First-principles data

| compound | space group | system | observed | method | remark | B0 [GPa] |
|---|---|---|---|---|---|---|
| zinc-blende AlP | F-43m | - | bulk modulus 95 GPa | revPBE | - | 80 |
| tetragonal PbWO4 | - | - | bulk modulus 64 GPa (single crystal, high-pressure single-crystal X-ray diffraction) | rVV10 | - | 75 |
| half-Heusler ZrNiSn | - | - | - | r2SCAN+D4 | - | 134 |
| scheelite-type BaWO4 | I41/a | - | bulk modulus 57 GPa (scheelite, powder x-ray diffraction under pressure) | BEEF-vdW, under hydrostatic pressure | - | 51 |
| tetragonal zircon BiVO4 | I41/amd | - | BiVO4 (C2/c): bulk modulus 150 GPa | rVV10 | - | 116 |
| rhombohedral BiFeO3 | R3c | - | bulk modulus 100 GPa (powder, synchrotron XRD in a diamond anvil cell at room temperature) | r2SCAN0 | - | 101 |
| TmPO4 | I41/amd | - | bulk modulus 144 GPa (zircon, 300 K, high-pressure XRD) | vdW-DF2 | - | 142 |
| perovskite KNiF3 | Pm-3m | - | bulk modulus 85.1 GPa (adiabatic) | vdW-DF3-opt2 | - | 85 |
| wurtzite CdSe | P63mc | - | bulk modulus 53 GPa | revTPSS | - | 48 |
| TiOCl | Pmmn | - | bulk modulus 31 GPa (orthorhombic layered oxyhalide, ambient-pressure phase, 300 K, synchrotron x-ray powder diffraction) | LDA, Reuss's bound, as under hydrostatic pressure | - | 31 |
| CaF2 | Fm-3m | on the r2SCAN structure | bulk modulus 86.3 GPa (fluorite, 298 K, adiabatic, from single-crystal constants) | AFQMC, under hydrostatic pressure | in a supercell of 6 atoms, carried to the infinite crystal by the RPA | 86 |
| pyrite-type NiS2 | Pa-3 | - | bulk modulus 109 GPa (vaesite, isothermal, linear P-V fit to 4 GPa, static compression) | MS2 | - | 95 |
| Si | - | - | bulk modulus 98.8 GPa (diamond) | revPBE | - | 86 |
| LiF (lithium fluoride) | - | - | bulk modulus 66.51 GPa (NaCl structure, ultrasonic) | PBEsol, Reuss's bound at 300 K, on the crystal relaxed again in that | - | 61 |
| KCN | Pmmn | - | KCN (cubic, Fm-3m): bulk modulus 14.3 GPa (single crystal, 298 K, derived from single-crystal elastic constants) | BEEF-vdW | - | 16 |
| Co3Al2Si3O12 garnet | - | - | - | PBE+D3 | D3 may have made this false | 174 |
| hexagonal VB2 | - | - | bulk modulus 322 GPa | rev-vdW-DF2 | - | 288 |
| skutterudite RhSb3 | - | - | bulk modulus 95 GPa (skutterudite, powder, 298 K, Birch fit below 10 GPa, B0' fixed at 6, high-pressure XRD) | PET-OMat, Reuss's bound at 300 K, on a structure that the potential relaxed and DFT didn't | - | 87 |
| gray antimony (Sb) | - | - | bulk modulus 38.3 GPa (298 K) | vdW-DF3-opt2 | - | 39 |
| β-AgI | P63mc | - | bulk modulus 24 GPa (295 K) | r2SCAN+D3 | - | 31 |
| kalininite (ZnCr2S4) | - | - | bulk modulus 96 GPa (300 K, synchrotron powder XRD in a diamond anvil cell with helium) | revPBE | - | 80 |
| NaNO2 | Imm2 | - | bulk modulus 21.9 GPa (single crystal, diamond-anvil single-crystal XRD) | vdW-DF3-opt2 | - | 30 |
| Rb2CuCl4 (rubidium copper chloride) | Cmce | - | - | PBE0, Reuss's bound, as under hydrostatic pressure | - | 13 |
| RTP (RbTiO(PO4)) | - | - | - | r2SCAN+D4 | - | 92 |